First-principles data

Experimentally, GdVO4 (I41/amd) has a volume of 13.63 Å³/atom (diffraction).
Q: What does DFT-PBEsol give for tetragonal GdVO<sub>4</sub> (#125)?
A: The volume is 11.8 Å³/atom.

Q: What does DFT-PBEsol give for L12 Ni<sub>3</sub>Ge?
A: The bulk modulus is 217 GPa.